* CuCoPtMo9 (P4mm): MACE-MPA-0 (machine-learned potential) shear modulus (VRH average) 46.42 GPa, E_VRH 130.8 GPa, single-crystal elastic constant C11 278.6 GPa, single-crystal elastic constant C12 207.0 GPa, single-crystal elastic constant C13 228.3 GPa, single-crystal elastic constant C33 255.4 GPa
* SrBiSbO6 (P312): DFT (r2SCAN) (remark: without LO-TO splitting) ω_max(Γ) 643 1/cm
* VTaO5 (Cmmm): PET-OMAD-S (machine-learned potential) atomic volume 17 Å³ per atom [measured: VTaO5 (Pnma): volume = 16.19 Å³/atom (diffraction)]
* RuCo2Si6 (P-3m1), +2% biaxial strain in the (11-20) plane, other dimensions held: DFT (PBEsol) electronic density of states near the Fermi level (within about 0.2 eV) 0.385 states/eV per atom, mean in-plane normal stress in the tension-positive convention 7.662 GPa
* magnesium germanium nitride (MgGeN2) (R-3m): MACE-MPA-0+D3(BJ) (machine-learned potential) atomic volume 10 Å³ per atom
* SnHfSr2O6 (I4/m), biaxial ε_∥ = -2%, (001) plane: DFT (PBEsol) a-axis length 5.588 angstrom, cell length c 8.339 angstrom, ρ 7.250 g/cc, mean nearest-neighbour (NN) spacing 2.145 angstrom, d_min(Sr–first shell) 2.568 angstrom, distance from strontium to the furthest atom in its first coordination sphere 2.794 angstrom
* In3GaSe3S (P3m1), +6.75% shear strain between [1-100] and [0001]: r2SCAN+D3(BJ) mean nearest-neighbour (NN) spacing 2.566 angstrom, d_min(In–first shell) 2.531 angstrom, distance from indium to the furthest atom in its first coordination sphere 2.781 angstrom
* Ni2Fe3 (Fmmm): DFT (PBEsol) distance from iron to the furthest atom in its first coordination sphere 3.043 angstrom
* ordered W0.25Mo0.75Te2 (Pmm2): rev-vdW-DF2 ρ 8.140 g/cc, mean nearest-neighbour (NN) spacing 2.732 angstrom, a-axis length 3.535 angstrom, b-axis length 14.07 angstrom, cell length c 6.123 angstrom, Te-site bond length averaged over the 3 nearest neighbours 2.732 angstrom
* hexagonal PrH3O3: LAK computed VBM–CBM gap 1.4 eV
* AgZr2 (I4/mmm): DFT-LDA a-axis length 3.179 angstrom, cell length c 11.85 angstrom, ρ 8.049 g/cc, mean nearest-neighbour (NN) spacing 2.955 angstrom [measured: a = 3.246, c = 12.004 Å (diffraction)]
* TiNbO4 (Cmmm): DFT (r2SCAN) electronic density of states near the Fermi level (within about 0.2 eV) 0.583 states/eV per atom
* Al8Cu3Pt (C222), biaxial ε_∥ = -1%, (100) plane: EAM (force field) total energy per atom referenced to zero strain 0.980 meV atom⁻¹, mean in-plane normal stress in the tension-positive convention -0.979 GPa
* PbGe3 (P3m1): SevenNet-l3i5 (machine-learned potential) lowest optical-branch frequency at the BZ center (negative for an imaginary mode) 21.26 1/cm
* TiHfPbCaO6 (P-42c): DFT (PBE) ΔE relative to the I-4 configuration 8.318 meV atom⁻¹
* 6H-silicon carbide (P63mc), relaxed from P63mc polymorph 2: DFT (PBEsol) lowest optical-branch frequency at the BZ center (negative for an imaginary mode) 139.7 1/cm, mean clamped-ion dielectric constant 7.196, directionally averaged long-wavelength refractive index 2.683, birefringence (n_e − n_o) 0.048 [measured: electronic permittivity = 6.7 (6H, 300 K), refractive index = 2.7 (6H), size of the birefringence = 0.043 (6-layer polytype, at 589 nm, Thibault's sodium-light value)]